| Crystal | Symmetry | System | Method | Remark | Result | lab value |
|---|---|---|---|---|---|---|
| ZnMg3O4 | P4/mmm | under 10 GPa pressure | PBEsol | - | lowest optical phonon at the zone centre (negative if imaginary) 152.0 cm⁻¹; mean electronic relative permittivity 3.569 | - |
| CsYHgSe3 | Cmcm | +1% biaxial strain in the (001) plane | r2SCAN | - | lattice constant a 4.316 Å; lattice constant b 16.31 Å; lattice constant c 11.09 Å; density 5.609 g/cm³; mean distance to the nearest neighbour 2.866 Å; shortest distance from Hg to its first shell of neighbours 2.599 Å | CsYHgSe3 (Cmcm): a = 4.223, b = 15.839, c = 10.997 Å (153 K, diffraction, on the paper's own axes); unstrained CsYHgSe3 (orthorhombic, Cmcm): density = 5.954 g/cm³ (single crystal, 153 K, calculated from X-ray cell) |
| ZrO2 | P4_2/nmc | under 8 GPa pressure | PBEsol | without LO-TO splitting | highest zone-center phonon frequency 678 cm-1 | ZrO2 (tetragonal, P42/nmc) at ambient pressure: highest zone-centre phonon = 648 cm⁻¹ (powder, Raman spectroscopy) |
| Cs2HF | R-3m | -1.2% axial strain in the [0001] direction | PBE | without LO-TO splitting | highest zone-center phonon frequency 594 cm-1 | - |
| GdScO3 | Pnma | +2% biaxial strain in the (001) plane | LAK | - | net magnetic moment 1.40 μB/atom | - |
| ZnCdS2 | R3m | - | Stillinger-Weber (force field) | - | volume 22.2 Å³/atom | - |
| Ta6AlSiC4 | P-6m2 | - | PET-OMat-S (machine-learned potential) | - | elastic constant C44 175.8 GPa; Poisson's ratio (Hill average) 0.252; longitudinal speed of sound in a polycrystal 5.769 km/s; transverse speed of sound in a polycrystal 3.321 km/s; elastic Debye temperature 464.8 K | - |
| ZnMgCl4 | - | atomically thin sheet | LDA | - | calculated band gap 4.27 eV | - |
| Ni2Ti2GeSi | P2_1/m | -0.5% equibiaxial strain in (010) | LDA | doubtful: the average over energy may be far from the value at the Fermi level itself, and can even change the other way | density of states within about 0.4 eV of the Fermi level 0.505 states/eV per atom | - |
| VHfSe4 | P4/mmm | - | PBE | - | formation energy -0.65 eV/atom | - |
| YSc3AlN5 | Cm | +0.5% biaxial strain in the (010) plane | PBEsol | - | energy relative to the unstrained cell 0.528 meV/atom; mean in-plane stress, positive in tension 1.880 GPa | - |
| YMg2PO2 | I4/mmm | lattice parameters set to Mg2ScPO2 values | LDA | - | density of states within about 0.2 eV of the Fermi level 0.020 states/eV per atom | - |
| clinoenstatite (MgSiO3) | P21/c | +3.38% shear strain between [010] and [001] | PBE | doubtful | hole mass (harmonic mean over directions) 6.573 m_e | - |
| Hf3SnO8 | Cmmm | - | PBEsol | - | formation energy -3.09 eV/atom | - |
| LaLuTa2O8 | C2 | +1% biaxial strain in the (001) plane | HSE06@PBE | - | calculated smallest direct gap 6.033 eV | - |
| LaZn2 | P6/mmm | +1.5% shear strain between [1-100] and [0001] | r2SCAN | - | density of states within about 0.2 eV of the Fermi level 0.999 states/eV per atom; mean Fermi velocity 3.320 10⁵ m/s; energy relative to the unstrained cell 0.115 meV/atom; shear stress 0.140 GPa | - |